First-principles data

crystal  symmetry  system  method  remark  result  experiment
tetragonal HfNi2  I4/mmm, no. 139  -  GGA-PBE  -  electronic density of states near the Fermi level (within about 0.2 eV) 0.770 states/eV per atom; mean Fermi speed 3.330 10⁵ m/s  -
ZrWN2  P-6m2  -  GGA-PBEsol  -  electronic density of states near the Fermi level (within about 0.2 eV) 0.161 states/eV per atom; mean Fermi speed 2.921 10⁵ m/s  -
tetragonal ordered Mn3Si0.5Sn0.5C  P4/mmm, no. 123  on the lattice of Mn6GaSnC2  GGA-PBEsol  -  electronic density of states near the Fermi level (within about 0.2 eV) 0.712 states/eV per atom; spin polarisation near the Fermi level -37.36 %; largest on-site spin moment 1.037 μB  -
rutile VO2  P42/mnm  on the lattice of GeO2  GGA-PBE  -  electronic density of states near the Fermi level (within about 0.2 eV) 0.570 states/eV per atom; spin polarisation near the Fermi level 99.56 %; largest on-site spin moment 1.052 μB  -
orthorhombic GaAlNBi  Pmm2, no. 25  -  revTPSS  -  electronic density of states near the Fermi level (within about 0.2 eV) 0.346 states/eV per atom  -
YCu  Pm-3m  -  DFT-LDA  -  electronic density of states near the Fermi level (within about 0.2 eV) 0.581 states/eV per atom; mean Fermi speed 5.864 10⁵ m/s  -
tetragonal LiVO2  P4/mmm, no. 123  -  LAK  not the ground state  electronic density of states near the Fermi level (within about 0.2 eV) 0.262 states/eV per atom; mean Fermi speed 3.747 10⁵ m/s; spin polarisation near the Fermi level 99.66 %; largest on-site spin moment 1.909 μB  -
SrPbNb2O6  P4/mmm  -  GGA-PBEsol  -  electronic density of states near the Fermi level (within about 0.2 eV) 0.324 states/eV per atom  -
tetragonal Sr2ZrIrO6  P4/mmm, no. 123  -  SCAN  doubtful  electronic density of states near the Fermi level (within about 0.2 eV) 0.256 states/eV per atom; largest on-site spin moment 0.667 μB  -
Si3C2  Imm2  at 20 GPa  GGA-PBE  -  electronic density of states near the Fermi level (within about 0.2 eV) 0.161 states/eV per atom  -
WMo  Cmmm  -3% biaxial strain in the (100) plane, other dimensions held  GGA-PBE  -  electronic density of states near the Fermi level (within about 0.2 eV) 0.518 states/eV per atom; strain energy 65.41 meV/atom; half-trace of the in-plane stress tensor (compression negative) -23.30 GPa  -
monoclinic Fe3NiB4  Pm, no. 6  -  GGA-PBEsol  -  electronic density of states near the Fermi level (within about 0.2 eV) 0.589 states/eV per atom; spin polarisation near the Fermi level -65.49 %; largest on-site spin moment 0.891 μB  -
β-Pt2Si  -  +1.2% uniaxial strain along [0001]  r2SCAN meta-GGA  -  electronic density of states near the Fermi level (within about 0.2 eV) 0.199 states/eV per atom; strain energy 0.844 meV/atom; uniaxial stress (+ tensile, − compressive) 1.441 GPa  -
cubic Y3ScCu4  Im-3m, no. 229  +1% biaxial strain in the (111) plane  r2SCAN meta-GGA  -  electronic density of states near the Fermi level (within about 0.2 eV) 0.601 states/eV per atom; strain energy 1.733 meV/atom; half-trace of the in-plane stress tensor (compression negative) 1.383 GPa  -
hexagonal MoReSe4  P-6m2, no. 187  -  r2SCAN meta-GGA  doubtful  electronic density of states near the Fermi level (within about 0.2 eV) 0.368 states/eV per atom; largest on-site spin moment 0.796 μB  -
trigonal ordered W0.5Mo0.5N  P-3m1, no. 164  -  r2SCAN meta-GGA  -  electronic density of states near the Fermi level (within about 0.2 eV) 0.446 states/eV per atom; mean Fermi speed 7.370 10⁵ m/s  -
hexagonal NbSeTe  P-6m2, no. 187  +2.25% shear strain between [11-20] and [0001]  rev-vdW-DF2  -  electronic density of states near the Fermi level (within about 0.2 eV) 1.094 states/eV per atom; strain energy 0.285 meV/atom; shear stress τ 0.174 GPa  -
Mn3Al  I4/mmm  +1% biaxial strain in the (001) plane  GGA-PBE  -  electronic density of states near the Fermi level (within about 0.2 eV) 0.940 states/eV per atom; mean Fermi speed 2.565 10⁵ m/s; spin polarisation near the Fermi level -50.59 %; largest on-site spin moment 2.525 μB  -
ZrMoCN  R3m  -  GGA-PBE  -  electronic density of states near the Fermi level (within about 0.2 eV) 0.385 states/eV per atom; mean Fermi speed 4.813 10⁵ m/s  -
rocksalt HfN  -  -  GGA-PBEsol  -  electronic density of states near the Fermi level (within about 0.2 eV) 0.298 states/eV per atom; mean Fermi speed 11.06 10⁵ m/s; G_VRH 173.0 GPa; Hill-averaged Young's modulus 433.8 GPa; elastic constant C11 657.0 GPa; elastic constant C12 112.0 GPa  shear modulus = 202 GPa (cubic), Young's modulus = 530 GPa (fcc), C11 = 679 GPa (295 K, neutron scattering), C12 = 119 GPa (rock salt)
purple plague (AuAl2)  -  -0.5% uniaxial strain along [111]  LDA (VWN)  -  electronic density of states near the Fermi level (within about 0.2 eV) 0.307 states/eV per atom; mean Fermi speed 10.85 10⁵ m/s  -
trigonal AgInO2  P3m1, no. 156  at 4 GPa  GGA-PBE  -  electronic density of states near the Fermi level (within about 0.2 eV) 0.372 states/eV per atom; mean Fermi speed 1.232 10⁵ m/s  -
B1 InSb  -  -  DFT-LDA  -  electronic density of states near the Fermi level (within about 0.2 eV) 0.615 states/eV per atom; mean Fermi speed 10.21 10⁵ m/s  -
trigonal HfCrCN  P3m1, no. 156  on the lattice of HfMoCN  PW91  doubtful  electronic density of states near the Fermi level (within about 0.2 eV) 0.491 states/eV per atom; mean Fermi speed 2.781 10⁵ m/s  -
cubic Pt  Fm-3m, no. 225  -  r2SCAN meta-GGA  -  electronic density of states near the Fermi level (within about 0.2 eV) 1.801 states/eV per atom; mean Fermi speed 4.272 10⁵ m/s  -
CrB-type CaSi  -  -  AM05  -  electronic density of states near the Fermi level (within about 0.2 eV) 0.466 states/eV per atom; mean Fermi speed 3.718 10⁵ m/s  -
tetragonal WNbCuAl5  P4/mmm, no. 123  -  GGA-PBE  -  electronic density of states near the Fermi level (within about 0.2 eV) 0.401 states/eV per atom  -
tetragonal Fe2PtNi2  I4mm, no. 107  -  rSCAN  -  electronic density of states near the Fermi level (within about 0.2 eV) 0.639 states/eV per atom; spin polarisation near the Fermi level -51.30 %; largest on-site spin moment 3.005 μB  -
cubic TaNiSi  F-43m, no. 216  -  AM05  -  electronic density of states near the Fermi level (within about 0.2 eV) 0.720 states/eV per atom; mean Fermi speed 3.881 10⁵ m/s; G_VRH 81.66 GPa; Hill-averaged Young's modulus 216.6 GPa; elastic constant C11 314.7 GPa; elastic constant C12 153.6 GPa  -
Ti3TlC  Pm-3m  -  DFT-LDA  -  electronic density of states near the Fermi level (within about 0.2 eV) 0.825 states/eV per atom  -
Co3NiCu  R3m  -  GGA-PBEsol  -  electronic density of states near the Fermi level (within about 0.2 eV) 0.901 states/eV per atom; spin polarisation near the Fermi level -65.28 %; largest on-site spin moment 1.705 μB  -
cubic Ru3HgC  Pm-3m, no. 221  -  r2SCAN meta-GGA  -  electronic density of states near the Fermi level (within about 0.2 eV) 0.608 states/eV per atom  -